First-principles data

* TaCo4Ge5 [P4/mmm]: HISS calculated energy gap 0.00 eV
* O6 Sc1 Y3 [#148], +1.5% isotropic strain within the (10-10) plane: DFT-HSE06 calculated minimum direct energy gap 6.053 eV, strain energy per atom 5.042 meV atom⁻¹, mean in-plane stress σ_∥ (positive = tensile) 3.976 GPa
* rock-salt HgO [#225], under 8 GPa: DFT-r2SCAN N(E) within ~0.2 eV of E_F 0.350 states/eV per atom, average Fermi velocity 3.164 10⁵ m/s
* As1 Ga3 In3 N1 P4 [#1], +0.75% isotropic strain within the (010) plane: r²SCAN0 calculated energy gap 1.80 eV
* As1 O2 [#141]: DFT-HSE06 calculated energy gap 0.00 eV
* Cr2 Si2 Y1 [#139]: DFT-PBEsol N(E) within ~0.2 eV of E_F 0.436 states/eV per atom, largest local spin magnetic moment μ_spin 1.744 Bohr magnetons
* B19 TiAu [Pmma]: OFR2 N(E) within ~0.2 eV of E_F 0.716 states/eV per atom, average Fermi velocity 3.518 10⁵ m/s, spin polarization near E_F 34.07 %, largest local spin magnetic moment μ_spin 0.749 Bohr magnetons; vs measured: ordered moment = 0.15 μB (orthorhombic Pmma, for Ti, neutron diffraction)
* SrAu5Zn [I-4m2], at 2.5 GPa: DFT-r2SCAN (remark: doubtful) N(E) within ~0.2 eV of E_F 0.357 states/eV per atom